* Al4Sb3As (space group P-43m, No. 215): MACE-MPA-0 (machine-learned potential) Hill shear modulus 26.69 GPa, Young's modulus (Voigt–Reuss–Hill average) 69.03 GPa, maximum zone-centre phonon frequency ω_max of the modelled cell 301.6 cm-1, mixing energy relative to AlSb and AlAs in the F-43m structure 23.81 meV per atom
* B1 indium(III) nitride: PET-OMAD-S (machine-learned potential) Hill shear modulus 99.70 GPa, Young's modulus (Voigt–Reuss–Hill average) 250.7 GPa, stiffness matrix element C11 270.5 GPa, stiffness matrix element C12 122.7 GPa, stiffness matrix element C44 121.8 GPa, Poisson's ratio (Voigt–Reuss–Hill average) 0.257
* Ga4AlAsPSb3 (space group P1, No. 1): PET-MAD-S 1.6+D3(BJ) (machine-learned potential) Hill shear modulus 35.91 GPa, Young's modulus (Voigt–Reuss–Hill average) 89.78 GPa, maximum zone-centre phonon frequency ω_max of the modelled cell 380.7 cm-1, mixing energy relative to Ga4AlAs2Sb3 and Ga4AlP2Sb3 in the Cm structure -0.152 meV per atom
* Ta5NbCN2 (space group P1, No. 1): MACE-MPA-0 (machine-learned potential) Hill shear modulus 108.7 GPa, Young's modulus (Voigt–Reuss–Hill average) 289.4 GPa, maximum zone-centre phonon frequency ω_max of the modelled cell 630.4 cm-1, mixing energy relative to Ta5NbN3 and Ta5NbC3 in the Cm structure 12.76 meV per atom, Poisson's ratio (Voigt–Reuss–Hill average) 0.332, polycrystalline longitudinal sound velocity 5.572 km s⁻¹
* Ti3Nb3Bi2 (space group R32, No. 155): SevenNet-0 (machine-learned potential) Hill shear modulus 27.49 GPa, Young's modulus (Voigt–Reuss–Hill average) 76.41 GPa, stiffness matrix element C11 150.5 GPa, stiffness matrix element C12 96.16 GPa, stiffness matrix element C13 99.33 GPa, stiffness matrix element C33 146.7 GPa
* Au4Pb2AsP2Sb (space group Cm): PET-MAD-S 1.6 (machine-learned potential) Hill shear modulus 17.52 GPa, Young's modulus (Voigt–Reuss–Hill average) 47.97 GPa, maximum zone-centre phonon frequency ω_max of the modelled cell 403.7 cm-1
* Mn3VAl2B4 (space group Cm, No. 8): MACE-MPA-0 (machine-learned potential) Hill shear modulus 141.7 GPa, Young's modulus (Voigt–Reuss–Hill average) 351.2 GPa, maximum zone-centre phonon frequency ω_max of the modelled cell 778.9 cm-1, mixing energy relative to Mn2AlB2 and V2AlB2 in the Cmmm structure 21.28 meV per atom, Poisson's ratio (Voigt–Reuss–Hill average) 0.239, polycrystalline longitudinal sound velocity 8.618 km s⁻¹
* PbSnSSe (space group R3m): WC Hill shear modulus 32.66 GPa, Young's modulus (Voigt–Reuss–Hill average) 82.56 GPa, stiffness matrix element C11 99.78 GPa, stiffness matrix element C12 29.28 GPa, stiffness matrix element C13 45.71 GPa, stiffness matrix element C33 84.02 GPa
* TiGe2SiO8 (space group Pmmn, No. 59): rigid-ion Morse (force field) Hill shear modulus 148.6 GPa, Young's modulus (Voigt–Reuss–Hill average) 377.1 GPa, maximum zone-centre phonon frequency ω_max of the modelled cell 970.5 cm-1, Poisson's ratio (Voigt–Reuss–Hill average) 0.269, polycrystalline longitudinal sound velocity 9.557 km s⁻¹, shear sound speed (polycrystalline) 5.375 km s⁻¹
* zinc metastannate (space group C2/m, No. 12): MACE-MPA-0 (machine-learned potential) Hill shear modulus 60.67 GPa, Young's modulus (Voigt–Reuss–Hill average) 154.3 GPa, Poisson's ratio (Voigt–Reuss–Hill average) 0.271, polycrystalline longitudinal sound velocity 5.763 km s⁻¹, shear sound speed (polycrystalline) 3.228 km s⁻¹, elastic Debye temperature θD 452.2 K
* CoNiCu (space group Imm2): PET-OMat-S (machine-learned potential) Hill shear modulus 75.27 GPa, Young's modulus (Voigt–Reuss–Hill average) 198.2 GPa, Poisson's ratio (Voigt–Reuss–Hill average) 0.316, polycrystalline longitudinal sound velocity 5.576 km s⁻¹, shear sound speed (polycrystalline) 2.890 km s⁻¹, elastic Debye temperature θD 431.4 K
* AlGaNP (space group P3m1, No. 156): PET-OMAD-S (machine-learned potential) Hill shear modulus 48.67 GPa, Young's modulus (Voigt–Reuss–Hill average) 127.2 GPa, stiffness matrix element C11 159.3 GPa, stiffness matrix element C12 77.06 GPa, stiffness matrix element C13 68.60 GPa, stiffness matrix element C33 255.4 GPa
* Au5CuSn6 (space group C2/m): MACE-MPA-0 (machine-learned potential) Hill shear modulus 16.60 GPa, Young's modulus (Voigt–Reuss–Hill average) 46.30 GPa, Poisson's ratio (Voigt–Reuss–Hill average) 0.395, polycrystalline longitudinal sound velocity 3.008 km s⁻¹, shear sound speed (polycrystalline) 1.256 km s⁻¹, elastic Debye temperature θD 148.4 K
* FeCoNi (space group I4mm, No. 107): EAM (force field) Hill shear modulus 56.18 GPa, Young's modulus (Voigt–Reuss–Hill average) 150.4 GPa, stiffness matrix element C11 264.6 GPa, stiffness matrix element C12 60.43 GPa, stiffness matrix element C13 143.2 GPa, stiffness matrix element C33 173.8 GPa; vs expt.: FeCoNi (alloy, Fm-3m): Young's modulus = 174 GPa (isotropic average from single-crystal sound velocities); FeCoNi (fcc, Fm-3m): shear modulus = 62.1 GPa
* InGaSb2 (space group P3m1, No. 156): PET-MAD-S 1.6+D3(BJ) (machine-learned potential) Hill shear modulus 24.67 GPa, Young's modulus (Voigt–Reuss–Hill average) 62.82 GPa, stiffness matrix element C11 80.94 GPa, stiffness matrix element C12 31.50 GPa, stiffness matrix element C13 23.11 GPa, stiffness matrix element C33 98.76 GPa
* NaAg2SbS4 (space group I-42m): PET-OMAD-S (machine-learned potential) Hill shear modulus 8.08 GPa, Young's modulus (Voigt–Reuss–Hill average) 22.68 GPa, stiffness matrix element C11 55.17 GPa, stiffness matrix element C12 41.33 GPa, stiffness matrix element C13 37.78 GPa, stiffness matrix element C33 36.67 GPa
* Ta5NbN6 (space group P-62m, No. 189): MACE-MPA-0 (machine-learned potential) Hill shear modulus 90.08 GPa, Young's modulus (Voigt–Reuss–Hill average) 249.1 GPa, stiffness matrix element C11 471.2 GPa, stiffness matrix element C12 327.5 GPa, stiffness matrix element C13 262.5 GPa, stiffness matrix element C33 530.6 GPa
* SnSi7C8 (space group Cm, No. 8): SevenNet-l3i5+D3(BJ) (machine-learned potential) Hill shear modulus 118.8 GPa, Young's modulus (Voigt–Reuss–Hill average) 299.1 GPa, Poisson's ratio (Voigt–Reuss–Hill average) 0.259, calculated Vickers hardness (empirical relation) 17.94 GPa
* MgCdZn2O4 (space group I4/mmm): MACE-MPA-0 (machine-learned potential) Hill shear modulus 60.53 GPa, Young's modulus (Voigt–Reuss–Hill average) 160.0 GPa, maximum zone-centre phonon frequency ω_max of the modelled cell 497.9 cm-1
* Ir2PtNiSi4 (space group Pm, No. 6): MACE-MPA-0 (machine-learned potential) Hill shear modulus 85.68 GPa, Young's modulus (Voigt–Reuss–Hill average) 223.6 GPa, Poisson's ratio (Voigt–Reuss–Hill average) 0.305
* Ir4Ni3PdGe3Si5 (space group Pm, No. 6): PET-OMat-S (machine-learned potential) Hill shear modulus 67.60 GPa, Young's modulus (Voigt–Reuss–Hill average) 178.8 GPa, maximum zone-centre phonon frequency ω_max of the modelled cell 419.5 cm-1, mixing energy relative to Ir4Ni4Ge3Si5 and Ir4Pd4Ge3Si5 in the Pm structure 6.596 meV per atom
* PbGeSe2 (space group Pmc21, No. 26): LDA Hill shear modulus 22.32 GPa, Young's modulus (Voigt–Reuss–Hill average) 57.08 GPa, Poisson's ratio (Voigt–Reuss–Hill average) 0.278
* LiAgCl2 (space group P4/mmm, No. 123): PET-OMAD-S (machine-learned potential) Hill shear modulus 12.50 GPa, Young's modulus (Voigt–Reuss–Hill average) 34.40 GPa, stiffness matrix element C11 62.79 GPa, stiffness matrix element C12 40.28 GPa, stiffness matrix element C13 35.31 GPa, stiffness matrix element C33 70.02 GPa
* InSb3Se3Te3 (space group Cm, No. 8): MACE-MPA-0+D3(BJ) (machine-learned potential) Hill shear modulus 14.61 GPa, Young's modulus (Voigt–Reuss–Hill average) 38.57 GPa, Poisson's ratio (Voigt–Reuss–Hill average) 0.320